| Compound | Space group | Case | Theory | Remark | top zone-centre optical mode [cm^-1] | experimental value |
|---|---|---|---|---|---|---|
| SnSr₄Te₅ | R3̄m, no. 166 | - | r²SCAN | without LO-TO splitting | 161 | - |
| W2N | P63/mmc | +0.8% biaxial strain in the (0001) plane | GGA-PBEsol | without LO-TO splitting | 570 | - |
| PdCu2 | C2/m | - | MACE-MPA-0 (machine-learned potential) | without LO-TO splitting | 222 | - |
| MgO | P42/mnm | - | GGA-PBEsol | without LO-TO splitting | 608 | MgO (rocksalt, Fm-3m): highest zone-centre phonon = 396 cm⁻¹ (single crystal, 300 K, infrared spectroscopic ellipsometry) |